We ran LDA on a Fe-for-Cu substitution (Fe_Cu) in Co-Cu-Sn compound CoCuSn₄ [P4/mmm, No. 123] (1 in 4) (remark: doubtful: it includes the strain energy of another functional's geometry) and found that its substitution energy is -0.12 eV.
We ran AM05 on the (10-10) surface of VMoP2 [P-3m1] (5.4 Å film) and found that its work function is 4.64 eV.
We ran HSE06 on the (100) surface of SrCo2GeN [Cmcm] (3.9 Å film) (remark: doubtful: it includes the strain energy of another functional's geometry) and found that its surface energy is 1.21 J/m2.
When As substituting for Se in SnSSe [I212121] (25% As) is calculated with PBE0-1/3, the calculated widest gap near the Fermi level is 2.905 eV, the calculated gap between filled and empty levels is 2.905 eV, the net spin moment of the cell is 1 μB and the largest spin moment on one atom is 0.425 μB. When SnSSe (alloy, P-3m1) is measured, the band gap is 1.59 eV (nanostructure, diffuse reflectance).
When the (100) surface of Zr-Al compound Zr₃Al₂ [P4₂/mnm, No. 136] (7.6 Å film) is calculated with LDA, the work function is 3.88 eV.
We ran r²SCAN+D3(BJ) on Zr₂HfSe₃Te₂S [Cm, No. 8] and found that its density is 5.936 g/cm³, its mean distance to the nearest neighbour is 2.676 Å, its lattice constant a is 14.44 Å, its lattice constant b is 3.823 Å, its lattice constant c is 9.446 Å and its β of the conventional cell is 108.3 °.
When Co4Ni [Immm] is calculated with PBEsol+SOC, the net moment is 1.41 μB/atom.
When neutral antisite P on the As sublattice (P_As) in Ni₄CaAsP₂ [P4/mmm, No. 123] (32-atom cell) is calculated with vdW-DF3-opt1, the density of states within about 0.4 eV of the Fermi level is 0.636 states/eV per atom.
We ran PBEsol on the (001) surface of AlSiP3 [Pnma] (12.1 Å film) and found that its ionization energy is 5.11 eV.
When the (11-20) surface of La4Zn3Ga [R-3m] (10.4 Å film) is calculated with HISS, the work function is 2.90 eV.
When the Ta-W-Mo compound TaWMo₂ [Immm, No. 71] is calculated with PBEsol, the density of states within about 0.2 eV of the Fermi level is 0.417 states/eV per atom and the mean Fermi velocity is 7.692 10⁵ m/s.
When the (110) surface of niobium oxide (NbO) [Pm3̄m, No. 221] (9.9 Å film) is calculated with optB88-vdW (remark: doubtful: it includes the strain energy of another functional's geometry), the surface energy is 2.71 J/m2.